First-principles data

formula, symmetry, case, functional, remark, result, observed
platinum vanadium selenide (PtV2Se6), C2/m, -, r2SCAN+D3(BJ), -, ΔEf -0.68 eV/atom, -
iron pyroborate (Fe2B2O5), P-1, "Zn substituting for B (site 1 of 2), sublattice concentration 1/8", DFT-PBEsol, -, DOS within ~0.4 eV of EF 0.284 states/eV per atom; spin polarization near the Fermi level -97.71 %; net magnetic moment of the simulation cell (spin only) 33 Bohr magnetons; largest single-site spin moment (m_max) 3.535 Bohr magnetons, -
filled skutterudite CeRu4P12, -, "neutral P-on-Ru antisite defect, 34-atom supercell, referenced to the pure elements", DFT-PBEsol, -, defect formation enthalpy ΔHf 3.90 eV, -
copper indium telluride (CuInTe2), I-42d, "Ge substituting for Cu, sublattice concentration 1/8", hybrid DFT (HSE06), -, calculated maximum gap around the Fermi energy 0.632 eV; calculated energy separation between the highest filled and lowest empty states 0.000 eV, undoped CuInTe2 (I-42d): band gap = 0.96 eV
Y3PdAg2 intermetallic, P4/mmm, -, DFT-PBEsol, without LO-TO splitting, maximum zone-center phonon frequency (no LO-TO splitting) 165 cm⁻¹, -
Ga2Al2S2Te3Se, P1, -, DFT (r2SCAN), -, ΔEf -0.70 eV/atom, -
iridium nickel silicide (IrNiSi), F-43m, -, PBEsol+DMFT, -, maximum PM-phase persistent d-shell moment 0.059 Bohr magnetons; maximum equal-time d-shell moment 0.988 Bohr magnetons; mass enhancement factor 1.157, -
NiAs-type titanium monoselenide, -, "Bi substituting for Ti, sublattice concentration 1/18", mBEEF, doubtful: it includes the strain energy of another functional's geometry, energy of substitution 4.52 eV, -
SnGe10Si, P3m1, "neutral Sn vacancy, 48 atoms/cell", DFT (r2SCAN), -, calculated energy separation between the highest filled and lowest empty states 0.000 eV, -
ZnIn5As5Sb, Fmm2, far pair, BEEF-vdW, doubtful: it includes the strain energy of another functional's geometry, pair binding energy (negative = bound) -0.099 eV, -
TaNbRu6, P4/mmm, -, PET-MAD-S 1.6 (machine-learned potential), -, cell volume per atom 14.6 A^3/atom, -
FeRhAl2 intermetallic, P4/mmm, "(110) face, 4.1 Å thick film", PBEsol+DMFT, -, calculated band gap 0.00 eV, -
Zr3Sn intermetallic, Pm-3m, -, hybrid DFT (HSE06), doubtful: it includes the strain energy of another functional's geometry, ΔEf -0.39 eV/atom, -
Ta5Cr intermetallic, C2/m, -, DFT (r2SCAN), -, minimum atomic pair distance r_min 2.688 angstrom, -
CrFe8Ga3 intermetallic, P-1, intermediate pair configuration, DFT (r2SCAN), doubtful, DOS within ~0.4 eV of EF 0.596 states/eV per atom; spin polarization near the Fermi level -30.21 %; net magnetic moment of the simulation cell (spin only) 32.25 Bohr magnetons; largest single-site spin moment (m_max) 2.767 Bohr magnetons, -
MgAg2GeS4(100) surface, I-4, 11.3 Å thick film, HISS, -, ionization energy 7.16 eV, -
ordered HfS1.75Se0.25, Cm, -, HSE06+D3(BJ), -, calculated band gap 1.74 eV, -
TiCo2, Pnma, -, v2-sregTM, -, magnetization M 0.31 Bohr magnetons per atom, -
Ba4Au3Al intermetallic, Pmm2, "neutral Al-on-Au antisite defect (site 1 of 3), 32 atoms/cell", HSEsol, -, DOS within ~0.4 eV of EF 0.663 states/eV per atom, -
alpha-tellurium dioxide, P4_12_12, "Ir substituting for Te, 6.25% Ir doping", DFT-PBEsol, -, net magnetic moment of the simulation cell (spin only) 1 Bohr magnetons; largest single-site spin moment (m_max) 0.468 Bohr magnetons, -
barium tellurate (BaTeO4), P2_1/c, "(001) face, 20.3 Å thick film", PBEsol+D3(BJ), doubtful: it includes the strain energy of another functional's geometry, surface formation energy 0.71 J m-2, -
Co2Cu3NiAl6 intermetallic, Pm, -, MACE-MPA-0 (machine-learned potential), -, cell volume per atom 12.4 A^3/atom, -
strontium iron nitride (SrFeN2), P2_1/c, -, DFT (r2SCAN), -, minimum atomic pair distance r_min 1.719 angstrom, -
Zr3Ir2RhGa3 intermetallic, P-62m, -, rev-vdW-DF2, -, calculated band gap 0.00 eV, -
Sn3Ge2Si, I-4m2, -, r2SCAN+D3(BJ), -, ΔEf 0.08 eV/atom, -
Ti3Co2Au3, P-62m, "(10-10) surface, 17.6 Å film", vdW-DF3-opt2, -, DOS within ~0.2 eV of EF 0.907 states/eV per atom, -
MnP-type nickel monosilicide(001) surface, Pnma, 11.0 Å thick film, DFT-PBEsol, -, surface formation energy 2.11 J m-2, -
barium yttrium sulfide (Ba2YS3), -, "thin film exposing the (10-10) face, thickness ≈ 14 Å, indices referred to the ordered cell", DFT (r2SCAN), -, WF 2.34 eV, -
Li4OBr2(100) surface, I4/mmm, 3.9 Å thick film, rMS-RPBEl, -, ionization energy 5.58 eV, -
Pd12AuBi3 intermetallic, P4/mmm, "Pt substituting for Pd (site 2 of 5), sublattice concentration 1/24", DFT (r2SCAN), -, "lattice parameter along the a axis 4.065 angstrom; cell length c 16.28 angstrom; doped-site bond distance d_avg, averaged over the 12 nearest neighbours 2.880 angstrom; relative change in volume per atom 0.104 %", -
zirconium zinc nitride (Zr3Zn3N), Fd-3m, "Ga substituting for Zn (12-fold site), sublattice concentration 1/12", DFT-PBEsol, -, DOS within ~0.4 eV of EF 0.639 states/eV per atom, -
Zn2Al7, P-31m, -, DFT (r2SCAN), -, lattice parameter along the a axis 4.852 angstrom; cell length c 6.934 angstrom; ρ_calc 3.754 g/cm^3; average distance from each atom to its closest neighbor 2.798 angstrom; minimum atomic pair distance r_min 2.796 angstrom, -